First-principles data

We ran DFT-LDA on N on the C site (site 4 of 4) in TiSi3C4 (P3m1, #156) (1 in 16) and found that its substitution energy is -2.08 eV.
We ran GGA-PBEsol on a (101)-oriented film of GaMn (about 9 Å thick ({111} on the underlying cubic axes), with Hg for the outermost Ga) and found that its density of states within about 0.2 eV of the Fermi level is 0.780 states/eV per atom, its spin polarisation near the Fermi level is -42.68 % and its largest spin moment on one atom is 3.389 μB.
We ran DFT-LDA on the (110) face of tetragonal InAgSe2 (10.9 Å film) and found that its electron affinity is 4.79 eV.
We ran PBEsol+D3(BJ)+U on a two-dimensional structure of CdI2-type H2ZnO2 (3 layers) and found that its electron affinity is 1.30 eV.
When La8O4SeS7 (P1, #1) is calculated with PBE+D3(BJ), the computed band gap is 2.14 eV.
When the (010) face of Ag2Se (Cmcm, #63) (3.9 Å film) is calculated with GGA-PBE, the ionization potential is 5.17 eV.
We ran r2SCAN+D3(BJ) on 1T-TaS2 and found that its lattice constant a is 3.364 Å, its lattice constant c is 5.916 Å, its density is 7.019 g/cm³, its mean distance to the nearest neighbour is 2.465 Å and its mean spacing of the layers is 5.916 Å. In experiments on it, a = 3.35, c = 5.9 Å (1T) and the density is 7.1 g/cm³ (1s, pycnometry).
When MgZn3O4 (P3m1) is calculated with HSE06@PBE, the computed smallest direct gap is 2.988 eV. Experiment gives Mg0.25Zn0.75O (alloy, wurtzite, P63mc) a band gap of 3.8 eV (film, 300 K, optical absorption).
We ran SevenNet-l3i5 (machine-learned potential) on ScGa3O6 (R3) and found that its bulk modulus is 183 GPa.
We ran r2SCAN+D3(BJ) on a two-dimensional structure of Bi2Te3 (R-3m, #166) (3 layers) and found that its ionization potential is 5.04 eV. In experiments on Bi2Te3 (R-3m), the ionisation energy is 5.3 eV (photoemission threshold).
We ran PET-OMat-S (machine-learned potential) on the (001) face of CoMn2O3 (Immm, #71) (13.4 Å film) and found that its surface energy is 1.19 J/m2.
When the (110) surface of AlN (F-43m) (4.6 Å film) is calculated with GGA-PBEsol, the ionization potential is 5.22 eV. Measurements on AlN (P63mc) find an ionisation energy of 9.5 eV (air-exposed epitaxial film, unchanged after sputter and anneal, synchrotron ARUPS).
When the (010) face of InScYN3 (Imm2, #44) (9.5 Å film) is calculated with GGA-PBE, the mean distance to the nearest neighbour is 2.279 Å, the distance between the film's outermost nuclei is 7.135 Å and the shortest distance between two atoms is 2.198 Å.
When Mg2CaP2O8 (R3m, #160) is calculated with GGA-PBEsol, the highest zone-centre vibration of the computed cell is 1195 cm⁻¹.
We ran GGA-PBE on ordered Ga0.2Al0.8As (I-4, #82) and found that its computed widest gap near the Fermi level is 1.457 eV and its computed gap between filled and empty levels is 1.457 eV.
We ran PET-OMat-S (machine-learned potential) on Co5Fe2 (C2/m, #12) and found that its lowest optical phonon at the zone centre (negative if imaginary) is 116.3 cm⁻¹.